Crystal, Symmetry, measured, Method, Remark, Result
InIrO4, P21/c, -, r2SCAN, -, maximum local magnetic moment 0.58 μ_B; saturation magnetization 0.00 T; magnitude of the spin polarization at the Fermi level 0.00 %; ferromagnetic stabilization energy relative to the lowest competing magnetic order -66 meV per magnetic atom
TbScGe, I4/mmm, -, PBEsol, 4f moments left out; the magnetic order is undecided, maximum local magnetic moment 0.12 μ_B; saturation magnetization 0.07 T; magnitude of the spin polarization at the Fermi level 10 %; ferromagnetic stabilization energy relative to the lowest competing magnetic order 2 meV per magnetic atom
Ca2VO3, Immm, -, r2SCAN, -, maximum local magnetic moment 1.44 μ_B; saturation magnetization 0.00 T; ferromagnetic stabilization energy relative to the lowest competing magnetic order -111 meV per magnetic atom
Mg3MnTe4, "Pmm2, orthorhombic", -, r2SCAN, -, maximum local magnetic moment 4.42 μ_B; saturation magnetization 0.00 T; ferromagnetic stabilization energy relative to the lowest competing magnetic order -24 meV per magnetic atom
MnPt5, "P4/mmm, tetragonal", -, r2SCAN, -, maximum local magnetic moment 4.09 μ_B; saturation magnetization 0.00 T; magnitude of the spin polarization at the Fermi level 0.00 %; ferromagnetic stabilization energy relative to the lowest competing magnetic order -21 meV per magnetic atom
Sc2V3O8, "C2, monoclinic", -, r2SCAN, -, maximum local magnetic moment 1.34 μ_B; saturation magnetization 0.00 T; ferromagnetic stabilization energy relative to the lowest competing magnetic order -9 meV per magnetic atom
InCr(BO3)2, R-3, -, r2SCAN, the magnetic order is undecided, maximum local magnetic moment 2.46 μ_B; saturation magnetization 0.37 T; ferromagnetic stabilization energy relative to the lowest competing magnetic order 0.0 meV per magnetic atom
Ag11V6O26, P-1, -, r2SCAN+U, -, maximum local magnetic moment 0.41 μ_B; saturation magnetization 0.00 T
MnCrF5, "C2/c, monoclinic", -, r2SCAN+U, -, maximum local magnetic moment 4.15 μ_B; saturation magnetization 0.00 T; ferromagnetic stabilization energy relative to the lowest competing magnetic order -5 meV per magnetic atom
Ac6IrO12, R-3, -, r2SCAN, -, maximum local magnetic moment 1.22 μ_B; saturation magnetization 0.00 T; ferromagnetic stabilization energy relative to the lowest competing magnetic order -2 meV per magnetic atom
LiSm2FeO6, "P2_1/c, monoclinic", -, r2SCAN, 4f moments left out, maximum local magnetic moment 2.37 μ_B; saturation magnetization 0.00 T; ferromagnetic stabilization energy relative to the lowest competing magnetic order -6 meV per magnetic atom
Ni2Se3, "P-31c, trigonal", -, r2SCAN+rVV10, -, maximum local magnetic moment 0.64 μ_B; saturation magnetization 0.04 T; magnitude of the spin polarization at the Fermi level 56 %
Cu6GeO8, R-3m, -, r2SCAN+U, -, maximum local magnetic moment 0.61 μ_B; saturation magnetization 0.00 T; ferromagnetic stabilization energy relative to the lowest competing magnetic order -54 meV per magnetic atom
Fe5B2, C2/c, -, r2SCAN, -, maximum local magnetic moment 2.55 μ_B; saturation magnetization 1.98 T; magnitude of the spin polarization at the Fermi level 30 %; ferromagnetic stabilization energy relative to the lowest competing magnetic order 157 meV per magnetic atom
SrMgNi(PO4)2, "P-1, triclinic", -, r2SCAN+U, -, maximum local magnetic moment 1.70 μ_B; saturation magnetization 0.00 T; ferromagnetic stabilization energy relative to the lowest competing magnetic order -1 meV per magnetic atom
Tb5MgIn3, "P6_3/mcm, hexagonal", -, r2SCAN, 4f moments left out; the magnetic order is undecided, maximum local magnetic moment 0.16 μ_B; saturation magnetization 0.05 T; magnitude of the spin polarization at the Fermi level 27 %; ferromagnetic stabilization energy relative to the lowest competing magnetic order 0.0 meV per magnetic atom
ScCo3B2, P6/mmm, -, r2SCAN, -, maximum local magnetic moment 0.55 μ_B; saturation magnetization 0.00 T; magnitude of the spin polarization at the Fermi level 0.00 %; ferromagnetic stabilization energy relative to the lowest competing magnetic order -12 meV per magnetic atom
ZnMnO3, R-3, -, r2SCAN+rVV10, the magnetic order is undecided, maximum local magnetic moment 2.51 μ_B; saturation magnetization 0.73 T; ferromagnetic stabilization energy relative to the lowest competing magnetic order 0.0 meV per magnetic atom
CoPt3O6, Cmmm, -, r2SCAN, -, maximum local magnetic moment 2.60 μ_B; saturation magnetization 0.00 T; ferromagnetic stabilization energy relative to the lowest competing magnetic order -6 meV per magnetic atom
AgCuF4, "P2_1/c, monoclinic", -, r2SCAN+U, -, maximum local magnetic moment 0.78 μ_B; saturation magnetization 0.00 T; ferromagnetic stabilization energy relative to the lowest competing magnetic order -35 meV per magnetic atom
GdAgTe2, "P-42_1m, tetragonal", -, r2SCAN+rVV10, -, maximum local magnetic moment 7.02 μ_B; saturation magnetization 0.00 T; ferromagnetic stabilization energy relative to the lowest competing magnetic order -1 meV per magnetic atom
CoCu3Al4, "P4/mmm, tetragonal", -, r2SCAN, -, maximum local magnetic moment 0.88 μ_B; saturation magnetization 0.00 T; magnitude of the spin polarization at the Fermi level 0.00 %; ferromagnetic stabilization energy relative to the lowest competing magnetic order -6 meV per magnetic atom
TiFeNi6, "P4/mmm, tetragonal", -, r2SCAN, -, maximum local magnetic moment 3.30 μ_B; saturation magnetization 0.69 T; magnitude of the spin polarization at the Fermi level 69 %; ferromagnetic stabilization energy relative to the lowest competing magnetic order 109 meV per magnetic atom
2H-CuFeO2, P63/mmc, "CuFeO2 (delafossite, rhombohedral, R-3m): saturation moment per atom 1.25 μB (powder, in a saturating field, 8 K, pulsed-field magnetization); CuFeO2 (R-3m): ordered moment 4.4 μB (for Fe, by neutron diffraction)", r2SCAN, -, maximum local magnetic moment 3.86 μ_B; saturation magnetization 0.00 T; ferromagnetic stabilization energy relative to the lowest competing magnetic order -36 meV per magnetic atom
ZrMn6Ga2Sn4, "P6/mmm, hexagonal", -, r2SCAN, -, maximum local magnetic moment 3.63 μ_B; saturation magnetization 1.02 T; magnitude of the spin polarization at the Fermi level 35 %; ferromagnetic stabilization energy relative to the lowest competing magnetic order 14 meV per magnetic atom
TiV6Cr, "Pm-3, cubic", -, r2SCAN, -, maximum local magnetic moment 2.22 μ_B; saturation magnetization 0.01 T; magnitude of the spin polarization at the Fermi level 5 %; ferromagnetic stabilization energy relative to the lowest competing magnetic order 97 meV per magnetic atom
antiperovskite Ni3ZnC, -, -, r2SCAN, the magnetic order is undecided, maximum local magnetic moment 0.11 μ_B; saturation magnetization 0.08 T; magnitude of the spin polarization at the Fermi level 52 %; ferromagnetic stabilization energy relative to the lowest competing magnetic order 1 meV per magnetic atom
Ti6In2H, Fm-3m, -, r2SCAN, -, maximum local magnetic moment 0.66 μ_B; saturation magnetization 0.00 T; magnitude of the spin polarization at the Fermi level 0.00 %; ferromagnetic stabilization energy relative to the lowest competing magnetic order -14 meV per magnetic atom
MgFeCo, "Imma, orthorhombic", -, r2SCAN, -, maximum local magnetic moment 2.82 μ_B; saturation magnetization 1.17 T; magnitude of the spin polarization at the Fermi level 45 %; ferromagnetic stabilization energy relative to the lowest competing magnetic order 124 meV per magnetic atom
HfVO4, P2/c, -, r2SCAN, the magnetic order is undecided, maximum local magnetic moment 0.76 μ_B; saturation magnetization 0.00 T; ferromagnetic stabilization energy relative to the lowest competing magnetic order -1 meV per magnetic atom
Ca3Ni2Ge3O12, "C2/c, monoclinic", -, r2SCAN+U, -, maximum local magnetic moment 1.13 μ_B; saturation magnetization 0.10 T; ferromagnetic stabilization energy relative to the lowest competing magnetic order 1 meV per magnetic atom
Ti4Cd2O, C2/m, -, r2SCAN, -, maximum local magnetic moment 0.59 μ_B; saturation magnetization 0.00 T; magnitude of the spin polarization at the Fermi level 0.00 %; ferromagnetic stabilization energy relative to the lowest competing magnetic order -6 meV per magnetic atom